Simulation summary

LuScPtB3C3Bi in R3 / DFT-HSE06 / calculated smallest direct gap: 0.50 eV
cinnabar-type mercury(II) selenide / DFT-HSE06 / calculated smallest direct gap: 1.49 eV [lab value: HgSe (F-43m): band gap 0.0 eV (zero-gap material)]
Ba2InNpS6 in P21/c / DFT-HSE06 / calculated smallest direct gap: 1.15 eV
silicon(IV) oxide in I-42d / DFT-HSE06 / calculated smallest direct gap: 7.73 eV [lab value: SiO2 (P42/mnm): optical gap 8.75 eV (single crystal, 290 K, optical absorption threshold)]